Simulation summary

Crystal  Symmetry  expt.  Functional  Volume per atom [Å³/atom]
Hf$_{3}$TaC$_{4}$  Pm-3m, no. 221  -  DFT (PBE)  12.2
LaNi$_{2}$Be$_{3}$  P6/mmm, no. 191  -  DFT (r2SCAN)  13.3
Fe$_{3}$Sn$_{2}$Sb  P6/mmm, no. 191  -  DFT (PBE)  18.2
double perovskite Ba2CoO6W  -  volume = 13.33 Å³/atom (diffraction)  DFT (PBE)  13.6
NaOsTeO$_{6}$  P2/c, no. 13  -  r²SCAN+rVV10  12.9
NbRhBe  P-62m  -  DFT (r2SCAN)  13.2
Cs2HgTe4  I-42d  -  r²SCAN+rVV10  45.6
NiCuHg$_{4}$  P4/mmm, no. 123  -  DFT (r2SCAN)  19.9
NaFe$_{2}$O$_{4}$  P2/m, no. 10  -  r²SCAN+U  11.7
tetragonal CsZn4As3  P4/mmm  volume = 23.08 Å³/atom (200 K, diffraction)  DFT (PBE)  24.1
V$_{3}$BC  Cmcm, no. 63  -  DFT (r2SCAN)  10.1
RbMn2Zn2As3  P4mm  -  r²SCAN+rVV10  22.1